BaCrO3 in C2221 by HSE06 hybrid DFT => calculated band gap 1.99 eV
Sr2CaTeO6 in Fm-3m by HSE06 hybrid DFT => calculated band gap 5.32 eV [observed: Sr2CaTeO6 (monoclinic double perovskite, P21/c): band gap 3.75 eV (ceramic, UV-vis diffuse reflectance)]
monoclinic CaVSi2O7 in C2 by HSE06 hybrid DFT => calculated band gap 3.06 eV
orthorhombic BaIrCuAl5 in Imm2 by r2SCAN meta-GGA => calculated band gap 0.00 eV
orthorhombic TmAsSe in Pnma by HSE06 hybrid DFT (remark: 4f levels left out) => calculated band gap 0.00 eV
orthorhombic Y2Zn3Sn in Fmmm by r2SCAN meta-GGA => calculated band gap 0.00 eV
tetragonal Nb2VGa2 in P4/mbm by r2SCAN meta-GGA => calculated band gap 0.00 eV
monoclinic Bi3AsSe3 in P21/m by HSE06 hybrid DFT => calculated band gap 0.68 eV
orthorhombic MnTaV2O8 in Cmmm by r2SCAN+U => calculated band gap 0.41 eV
monoclinic PbTi(PO4)2 in C2/c by HSE06 hybrid DFT => calculated band gap 4.24 eV
orthorhombic MgCr2O6 in Amm2 by HSE06 hybrid DFT => calculated band gap 3.88 eV
orthorhombic Y3ScIn in Cmcm by r2SCAN meta-GGA => calculated band gap 0.00 eV
Y9Al5S21 in R3 by HSE06 hybrid DFT => calculated band gap 3.36 eV
C6H11N7O4 in P-1 by r2SCAN+rVV10 => calculated band gap 2.96 eV
rhombohedral K3(CO3)F in R-3c by HSE06 hybrid DFT => calculated band gap 5.87 eV
monoclinic KBiGeO4 in P21/m by HSE06 hybrid DFT => calculated band gap 4.23 eV
MoS2 in P-6m2 by HSE06 hybrid DFT => calculated band gap 1.54 eV
La6Sb3TeSe2 in C2/m by r2SCAN+rVV10 => calculated band gap 0.00 eV
tetragonal Cs2RhBr4F2 in I4/mmm by HSE06 hybrid DFT => calculated band gap 1.18 eV
Fe10OF19 in P1 by r2SCAN+U => calculated band gap 1.28 eV
K2NdTmS4 in P2/m by r2SCAN+rVV10 (remark: 4f levels left out) => calculated band gap 2.54 eV
trigonal TlGaZrCl6 in P-31c by HSE06 hybrid DFT => calculated band gap 3.36 eV
monoclinic dihydrogen telluride in P21/m by HSE06 hybrid DFT => calculated band gap 0.00 eV
tetragonal Cu3NiS4 in I-42m by HSE06 hybrid DFT => calculated band gap 0.00 eV